formula  space group  system  theory  result  observed
NiCu  C2/m  +3.6% shear strain between [001] and [010]  GGA-PBEsol  density of states within about 0.2 eV of the Fermi level 1.102 states/eV per atom; mean Fermi velocity 2.368 10⁵ m/s; spin polarisation near the Fermi level -51.23 %; largest spin moment on one atom 0.283 μB  -
hcp Ag  P63/mmc  -  GGA-PBEsol  density of states within about 0.2 eV of the Fermi level 0.279 states/eV per atom; mean Fermi velocity 13.37 10⁵ m/s; Drude plasma energy (mean over directions) 9.105 eV; Drude plasma energy (in the basal plane) 9.126 eV; Drude plasma energy (along c) 9.064 eV; resistivity times mean free path, ρλ (mean over directions) 8.230 10⁻¹⁶ Ω m²  Ag (Fm-3m): plasma energy 9.1 eV (300 K, infrared Drude fit), plasma energy 9 eV (approximate, Drude plasma energy), plasma energy 9.01 eV (Drude fit by eye to infrared optical constants)
Nb2S5  Cmmm  -  GGA-PBEsol  density of states within about 0.2 eV of the Fermi level 0.584 states/eV per atom  -
Pt2TiSi  Pmc21  -  GGA-PBE  density of states within about 0.2 eV of the Fermi level 0.591 states/eV per atom  -
Bi2 Cu2 Zr1  P3̄m1  -  r²SCAN  density of states within about 0.2 eV of the Fermi level 0.372 states/eV per atom  -
Hf1 N2 Zr1  P4/mmm  -  revPBE  density of states within about 0.2 eV of the Fermi level 0.313 states/eV per atom; mean Fermi velocity 10.09 10⁵ m/s  -
Co1 Ni1 O2  R3̄m  biaxial ε_∥ = -1.2%, (112̄0) plane  GGA-PBE  density of states within about 0.2 eV of the Fermi level 0.701 states/eV per atom; mean Fermi velocity 1.159 10⁵ m/s; spin polarisation near the Fermi level -99.95 %; largest spin moment on one atom 2.373 μB; energy relative to the unstrained cell 2.225 meV/atom; mean in-plane stress, positive in tension -2.758 GPa  -
Ca1 O4 Ru1 Sr1  I4mm  -  GGA-PBEsol  density of states within about 0.2 eV of the Fermi level 0.448 states/eV per atom  -